- HgBa2CuO4 (P4/mmm), -3% biaxial strain in the (001) plane: DFT-PBEsol density of electronic states g(E) within roughly 0.2 eV on either side of the Fermi level 0.123 states/eV per atom, strain energy per atom 19.87 meV/atom, avg. in-plane stress (+ = tension) -6.038 GPa
- HfSSe (#156), +0.5% biaxial strain in the (0001) plane: PET-OMAD-S+D3(BJ) (machine-learned potential) atomic volume 21.5 Å³/atom
- ordered Hf0.5Ti0.5O2 (#11), +1.2% biaxial strain in the (010) plane: DFT-PBE average electron effective mass 1.47 m_0
- Mg3Zn5O8 (Pm), +1.5% shear strain between [001] and [010]: PBEsol+D3 (remark: doubtful: the differences between the cells may be largely numerical noise or rounding) average electron effective mass 0.24 m_0
- CsCl-type CsBr, at 3 GPa: GW (G₀W₀@LDA) calculated direct band gap 6.875 eV; vs measured: CsBr (Pm-3m) at ambient pressure: band gap 7.3 eV
- ordered Mg0.5Zn0.5O (#156), +2% biaxial strain in the (0001) plane: HSE06@PBE calculated direct band gap 3.561 eV; vs measured: Mg0.5Zn0.5O (alloy, P63mc): band gap 4.5 eV (film)
- InGaAl2Se6 (#6): DFT-PBEsol atomic volume 25.8 Å³/atom
- Na3NbO8 (I-42m): HSE06@PBE calculated band gap 5.07 eV
- WCu5 (P6322), +1.8% shear strain between [1-100] and [11-20]: DFT-PBEsol average nearest-neighbor distance ⟨d_NN⟩ 2.538 angstrom, shortest Cu–X distance (X in the first shell) 2.525 angstrom, maximum first-shell Cu–neighbour separation r_max 2.626 angstrom
- NbW3S7Se (#156): DFT-PBE density of electronic states g(E) within roughly 0.4 eV on either side of the Fermi level 0.190 states/eV per atom
- ZrNbO4 (#4): SevenNet-0 (machine-learned potential) atomic volume 11.7 Å³/atom
- Pt3Ni3Sn2 (#115), -2.4% uniaxial strain along [110]: DFT-r2SCAN (remark: doubtful) density of electronic states g(E) within roughly 0.2 eV on either side of the Fermi level 0.373 states/eV per atom
- Co7ZnO8 (Cm): PBE+U lattice constant a 11.30 angstrom, b 6.547 angstrom, unit-cell edge length c 5.274 angstrom, lattice angle β of the conventional cell 90.00 degrees
- ordered Ge0.5Si2.5N4 (#6), -1% uniaxial strain along [100]: PBE+D3(BJ) calculated band gap 3.88 eV
- SrCoAsO2 (#123): DFT-PBEsol crystallographic density D_x 5.779 g/cm^3, average nearest-neighbor distance ⟨d_NN⟩ 2.231 angstrom
- Gd2CuO4 (#139), on the lattice of Pr2CuO4: DFT-PBEsol magnetic moment 1.99 Bohr magnetons per atom
- rhombohedral Bi (#166): DFT-PBEsol atomic volume 34.4 Å³/atom; vs measured: volume 35.39 Å³/atom (diffraction)
- Zn5SSe2Te2 (#160), +2.4% uniaxial strain along [11-20]: DFT-PBE strain energy per atom 2.767 meV/atom, uniaxial stress σ (positive in tension) 1.526 GPa
- ordered Ta1.5Nb0.5O5 (#8), -1.5% biaxial strain in the (100) plane: DFT-PBEsol atomic volume 13.6 Å³/atom
- Zr2Ir (#140): DFT-PBEsol calculated band gap 0.00 eV; vs measured: band gap 0 eV (a metal, no gap)
- BaSrNb2O6 (P4/mmm), at 3 GPa: DFT-PBE atomic volume 13.5 Å³/atom
- W3TaGe2Si6 (#12): DFT-PBE density of electronic states g(E) within roughly 0.4 eV on either side of the Fermi level 0.234 states/eV per atom
- Ruddlesden-Popper Ba2SnO4 (I4/mmm): DFT-PBEsol crystallographic density D_x 6.642 g/cm^3, average nearest-neighbor distance ⟨d_NN⟩ 2.228 angstrom, lattice constant a 4.161 angstrom, unit-cell edge length c 13.21 angstrom, mean Sn-site bond distance (CN = 6) 2.078 angstrom; vs measured: a = 4.13, c = 13.27 Å; Ba2SnO4 (I4/mmm): density 6.4 g/cm³ (nanostructure, experimental, nanocrystalline powder, hydrostatic in toluene)
- PdNiGeSi (#31), +1% biaxial strain in the (100) plane, other dimensions held: DFT-PBE density of electronic states g(E) within roughly 0.2 eV on either side of the Fermi level 0.332 states/eV per atom, strain energy per atom 2.585 meV/atom, avg. in-plane stress (+ = tension) 2.850 GPa